Simulation summary

SevenNet-l3i5 (machine-learned potential) gives B2 MgY (Pm-3m) an atomic volume of 27.5 Å³/atom. In experiments on it, the volume is 27.65 Å³/atom (diffraction).
DFT-LDA gives CdSeSiTe$_{2}$ (R3m, No. 160) an atomic volume of 25.0 Å³/atom.
SevenNet-l3i5+D3(BJ) (machine-learned potential) predicts that GaInO$_{3}$ (R$\bar{3}$, No. 148) has an atomic volume of 11.4 Å³/atom. As measured, GaInO3 (P63/mmc) has a volume of 11.42 Å³/atom (diffraction).
PET-OMat-S (machine-learned potential) gives BaSc2SnO6 (R32) (at 8 GPa) an atomic volume of 13.1 Å³/atom.